Calculated properties

Q: What does DFT-r2SCAN give for a neutral Sc vacancy (site 2 of 2) in ScInN2 (space group P-1) (24-atom cell)?
A: The average outward relaxation of the first-neighbor shell around the defect is 0.160 Å and the max. displacement of host atoms is 0.165 Å.

Task: estimate the WC result for rock-salt ZnO.
Answer: V/N 9.7 Å^3/atom
In experiments on ZnO (P63mc), the volume is 11.80 Å³/atom (diffraction).

Q: What does DFT (LDA) give for a (111)-oriented surface of Cu3Au-type PtNi3 (thickness t = 8.3 Å) (remark: doubtful: it includes the strain energy of another functional's geometry)?
A: The surface energy is 2.55 J/m^2.

Q: What does DFT (LDA) give for rhombohedral TiSn3S4TeSe3 (space group No. 160)?
A: The V/N is 24.0 Å^3/atom.

Q: What does DFT-PBEsol give for a (100)-oriented surface of orthorhombic ordered PtGe0.5Si0.5 (space group No. 31) (thickness t = 3.6 Å)?
A: The surface energy is 1.13 J/m^2.

Q: What does DFT-r2SCAN give for Ta substituting for W (next to 4 Mo and 4 W) in WMo (space group C2/m) (1 in 12)?
A: The substitutional energy is -0.54 eV.

Q: What does PBE+D3(BJ) give for the neutral H interstitial in monoclinic ordered W0.75Mo0.25STe (space group No. 6) (24 atoms per supercell, pure elements as reference)?
A: The E_form is 0.73 eV.

Q: What does DFT-r2SCAN give for the (010) surface of PtNiGe2 (space group P21/c) (5.9 Å film)?
A: The WF is 4.86 eV.

Task: estimate the optB88-vdW result for a sheet of HfSeTe (space group P3m1) (5 layers) (remark: doubtful).
Answer: WF 5.02 eV

Task: estimate the DFT-PBEsol result for tetragonal SrSnP (space group No. 129).
Answer: V/N 27.7 Å^3/atom

Q: What does PET-MAD-S 1.6 (machine-learned potential) give for tetragonal BaSrBi (space group No. 139)?
A: The G_Hill is 18.58 GPa, the VRH Young's modulus is 44.18 GPa, the second-order elastic constant C11 is 44.61 GPa, the second-order elastic constant C12 is 5.08 GPa, the second-order elastic constant C13 is 13.63 GPa and the second-order elastic constant C33 is 66.43 GPa.

Q: What does DFT-r2SCAN give for a (10-10)-oriented surface of 3R-InCuO2 (thickness t = 5.8 Å) (remark: doubtful: it includes the strain energy of another functional's geometry)?
A: The surface energy is 1.47 J/m^2.